First-principles data

formula	space group	system	theory	result	measured
CaSnO3	Pnma	-	SCAN	isotropic shear modulus 89.9 GPa; isotropic Young's modulus 229 GPa; isotropic Poisson's ratio 0.272; elastic constant C11 311 GPa; elastic constant C12 104 GPa; elastic constant C13 125 GPa	shear modulus = 89.3 GPa (powder, ultrasonic interferometry)
B1 praseodymium monoarsenide	-	-	optB86b-vdW	volume 27.6 Å³/atom	volume = 26.96 Å³/atom (diffraction)
β-dipotassium chromate	-	-	DFT-r2SCAN	volume 16.5 Å³/atom	volume = 16.84 Å³/atom (diffraction)
tetragonal dimanganese boride	-	-	DFT (LDA)	lattice constant a 4.972 Å; lattice constant c 4.027 Å	a = 5.148, c = 4.208 Å (CuAl2 type, X-ray diffraction)
Ce6Si4S17	P-1	-	revPBE+D3	net magnetic moment 0.19 μB/atom	-
Pd3Li2B	P4332, No. 212	-	vdW-DF2	longitudinal speed of sound 4.26 km/s; transverse speed of sound 1.68 km/s; Debye temperature 226 K	Debye temperature = 228 K (from the heat capacity)
K2NiF4-type ZrBa2S4	-	-	r2SCAN0	lattice constant a 4.969 Å; lattice constant c 15.786 Å	a = 4.854, c = 15.911 Å (single crystal, 100 K, single-crystal X-ray diffraction)
ZrSeS	P3m1, No. 156	-	vdW-DF3-opt2	calculated band gap 0.44 eV	ZrSeS (alloy, P-3m1): band gap = 1.32 eV (optical absorption)
Os4EuSb12	Im-3, No. 204	-	RPBE	lattice constant a 9.493 Å	a = 9.319 Å (filled skutterudite)
gupeiite (triiron silicide)	-	-	optB88-vdW	net magnetic moment 1.24 μB/atom	saturation moment per atom = 1.21 μB (D0_3 (AlFe3 type), 6.5 K)
CaIrO3	Cmcm	-	optB88-vdW	bulk modulus 168 GPa	bulk modulus = 181 GPa (single crystal, single-crystal compression to 8 GPa)
Sn2ZnK2Se6	P4/ncc, No. 130	using the r2SCAN-rVV10 relaxed structure	LC-ωPBE	calculated least direct gap 7.32 eV	-